rev-vdW-DF2 run on Ga2TeSe (P6_3mc), As_Se center, 1/8 substitution (remark: doubtful: the moment doesn't fit the electron count, so bands are partly filled on this k-mesh) finished: theoretical gap between filled and empty levels = 0.000 eV
DFT (PBE) run on wurtzite InAs (P6_3mc), Si_In center, with 12.5% silicon finished: theoretical gap between filled and empty levels = 0.000 eV
optB86b-vdW run on SnGeO4 (Cmmm), neutral Ge vacancy, 24-atom cell, from the pure elements (remark: doubtful: it includes the strain energy of another functional's geometry) finished: formation energy = 11.64 eV
DFT (PBE) run on TiNbO4 (Cmmm), (010)-oriented surface, 10.2 Å thick film finished: surface energy = 0.46 J/m2
DFT (PBEsol) run on KNbS2 (P6_3/mmc), (11-20)-oriented surface, 6.8 Å thick film finished: surface energy = 1.10 J/m2
r2SCAN meta-GGA run on ZrTiCoSi2 (I-4m2), V_Co× center, 25-atom supercell finished: density of states within about 0.4 eV of the Fermi level = 0.791 states/eV per atom
DFT (PBE) run on hawleyite (CdS), (110)-oriented surface, 6.3 Å thick film finished: mean distance to the nearest neighbour = 2.510 Å, distance between the film's outermost nuclei = 4.455 Å, shortest distance between two atoms = 2.484 Å
rev-vdW-DF2 run on L12 LaSn3 (Pm-3m) finished: theoretical band gap = 0.00 eV [observed: band gap 0 eV (a metal, no gap)]
DFT (PBE) run on Ca2PI (R-3m), (11-20)-oriented surface, 12.9 Å thick film finished: surface energy = 0.68 J/m2
DFT (PBE) run on Sc4YN5 (C2/m), (100) surface, 9.4 Å film finished: electron affinity = 3.11 eV
DFT (PBE) run on Zr2CN (P4/mmm) finished: volume = 12.6 Å³/atom
DFT (PBEsol) run on MgZnSe2 (P3m1) finished: formation energy = -0.92 eV/atom